niobium nickel boride (NbNiB) (Pnma, #62) / r2SCAN meta-GGA / shear elastic modulus 171 GPa / Young's modulus of elasticity 424 GPa
Ba2HfO4 (I4/mmm) / r2SCAN meta-GGA / clamped-ion permittivity ε_∞ computed with the r2SCAN functional 4.07
Li-Tb-Ga compound LiTbGa6 (Fm-3m, #225) / r2SCAN meta-GGA / D_calc 6.64 g/cm3 / energy relative to competing phases 132 meV per atom / density of states at the Fermi energy 0.35 per eV per atom
yttrium nickel oxide (YNiO3) (R-3, #148) / r²SCAN+U+rVV10 / volume per atom 10 Å3/atom
aluminum hafnium oxide (Al4HfO8) (C2/m, #12) / HSE06 hybrid DFT / calculated minimum direct energy gap 5.57 eV / D_calc 4.95 g/cm3 / energy relative to competing phases 58 meV per atom
LaPtGe (P-6m2), compare: structure / BEEF-vdW against the same structure / energy above the lower-energy structure in the trial report (BEEF-vdW) 7 meV per atom
KAsO3 (R-3, #148) / the learned potential PET-MAD, at its own relaxed structure and not DFT's / volume after relaxation with a machine learning potential 17.10 Å3/atom / formation energy ΔE_f with structures relaxed and evaluated by a machine-learned interatomic potential -1.640 eV atom⁻¹ / formation energy with respect to competing phases, with relaxations and energies from the same ML interatomic potential 33 meV per atom [lab value: KAsO3 (P21/c): volume = 17.39 Å³/atom (300 K, diffraction)]
lutetium iridium boride (Lu2Ir3B6) (Cmmm, #65) / r2SCAN meta-GGA / net spin moment 0.0 μB/atom
cadmium platinum oxide (CdPt3O6) (Cmmm, #65) / HSE06 hybrid DFT / calculated electronic band gap 1.2 eV
Li2LuCuCl6 (P-31c) / r2SCAN meta-GGA / volume per atom 21 Å3/atom
Ca-Au-Bi compound CaAuBi (P6_3mc, #186) / r²SCAN+rVV10 / K_0 60 GPa
potassium strontium nickel antimonide (KSrNiSb) (Pnma, #62) / r2SCAN meta-GGA / formation energy -0.5 eV atom⁻¹
vanadium fluoride (VF3) (Pnma, #62) / r²SCAN+U / volume per atom 13 Å3/atom [lab value: VF3 (R-3c): volume = 12.95 Å³/atom (diffraction)]
hafnium zirconium nitride (Hf2Zr3N6) (C2/m, #12), temperature: 2400 / PET-MAD / average linear CTE (300–2400 K, MD with a universal MLIP) 9.6 10⁻⁶/K / difference between the highest and lowest axial thermal expansion coefficients over 300–2400 K from molecular dynamics with a universal machine-learning potential 0.9 10⁻⁶/K
H2OI3Cl (P21) / PBE+D3 / net spin moment 0.0 μB/atom
Mn-Ni-Pt-Cd compound Mn4Ni4PtCd (R-3m, #166) / r2SCAN meta-GGA / maximum atomic magnetic moment μ_max 3.84 μB / volume magnetization μ_0M 1.68 T / Fermi-level spin polarization magnitude 25 % / energetic preference for ferromagnetism over the lowest-lying alternative ordering 29 meV per magnetic atom
Ca3C6ICl5 (R3m) / r²SCAN+rVV10 / net spin moment 0.0 μB/atom
CaCd(CO3)2 (R32, #155) / r2SCAN meta-GGA / formation energy -1.9 eV atom⁻¹
Mg2Ru4IrSi3 (R-3m) / r2SCAN meta-GGA / net spin moment 0.0 μB/atom
barium aluminum arsenide (Ba3AlAs3) (Cmce, #64) / r2SCAN meta-GGA / formation energy -1.3 eV atom⁻¹
antiperovskite K3OBr / DFT (PBE) / volume per atom 29 Å3/atom
lanthanum manganese chromium oxide (La2MnCrO6) (C2/m, #12) / r²SCAN+U / maximum atomic magnetic moment μ_max 3.27 μB / volume magnetization μ_0M 0.00 T / energetic preference for ferromagnetism over the lowest-lying alternative ordering -28 meV per magnetic atom
Pt3Bi2S2 (R-3m) / the learned potential PET-MAD, at its own relaxed structure and not DFT's / V (MLIP-relaxed) 21.69 Å3/atom / formation energy after relaxation with a machine-learned potential only -0.255 eV atom⁻¹ / ML-predicted energy above hull at the ML-relaxed geometry 170 meV per atom
CuNi(TeO3)2 (P21/m) / r2SCAN meta-GGA / net spin moment 0.0 μB/atom
cesium protactinium oxide (Cs3PaO4) (Amm2, #38) / r2SCAN meta-GGA / calculated minimum direct energy gap 1.56 eV
Na-Ga compound Na2Ga3 (I4/mmm, #139) / r²SCAN+rVV10 / net spin moment 0.0 μB/atom
cesium sodium bromide (Cs3Na2Br5) (Cmmm, #65) / r2SCAN meta-GGA / volume per atom 39 Å3/atom
BaTaIr5B2 (P4/mmm) / DFT (PBE) / net spin moment 0.0 μB/atom
Na2Nb4O11 (R-3c) / HSE06 hybrid DFT / calculated electronic band gap 4.2 eV [lab value: Na2Nb4O11 (C2/c): band gap = 3.6 eV (powder)]
rubidium barium vanadium iodide (Rb2BaVI6) (P2_1/c, #14) / DFT (PBE) / formation energy -1.3 eV atom⁻¹
BaBeSi2Te6 (P1, #1) / r²SCAN+rVV10 / net spin moment 0.0 μB/atom
calcite-type InBO3 (R-3c, #167) / HSE06 hybrid DFT / calculated minimum direct energy gap 5.21 eV / D_calc 5.50 g/cm3 / energy relative to competing phases -86 meV per atom